Computed values

chlorine pentafluoride (ClF5) (I4) by r2SCAN+rVV10 => net magnetic moment μ 0.00 Bohr magnetons per atom
KAgO (Cmcm) by hybrid DFT (HSE06) => calculated energy band gap 2.10 eV
CuPtAsS3 (P21) by DFT (r2SCAN) => ΔEf -0.30 eV/atom
ZrBeSi (Pnma) by DFT (r2SCAN) => net magnetic moment μ 0.00 Bohr magnetons per atom
SrRh4SbAs2 (P4/mmm), nonmagnetic calculation by DFT (r2SCAN) => ΔEf -0.72 eV/atom
TlSbO3 (P-31c) by hybrid DFT (HSE06) => calculated energy band gap 3.24 eV
Sc2CI2 (P-3m1) by hybrid DFT (HSE06) => calculated Eg^dir 1.97 eV
Ta2NbAu (Ama2), (011) surface plane by DFT (r2SCAN) => surface energy σ 2.44 J m-2
Rb4Au3F13 (P4/m) by the learned potential PET-MAD, at its own relaxed structure and not DFT's => volume V after geometry optimisation with a machine-learned force field 18.66 Å^3/atom, formation energy ΔEf with structures relaxed and evaluated by a machine-learned interatomic potential -1.944 eV/atom, energy relative to competing phases from a machine-learning potential at its own optimized geometries 104 meV atom⁻¹
La2CeO5 (Pbam) by hybrid DFT (HSE06) => calculated energy band gap 3.71 eV
AgSnF6 (P-1) by DFT (r2SCAN) => cell volume per atom 14.5 Å^3/atom; vs observed: volume = 14.73 Å³/atom (diffraction)
V2Re3B3 (I4cm) by DFT (r2SCAN) => calculated density 13.39 g/cm^3, energy relative to competing phases 107 meV atom⁻¹, cohesive energy (E_coh) 6.78 eV/atom, total DOS at the Fermi energy 0.55 per eV per atom
Ac2TiO2N2 (Imm2) by r2SCANh => net magnetic moment μ 0.00 Bohr magnetons per atom
KTlTe2 (I4/mcm) by r2SCAN+rVV10 => cell volume per atom 34.3 Å^3/atom
Mn2SiO4 (Fddd) by r2SCAN+U => calculated Eg^dir 2.76 eV
Co4NiPt (Amm2) by DFT (r2SCAN) => ΔEf -0.05 eV/atom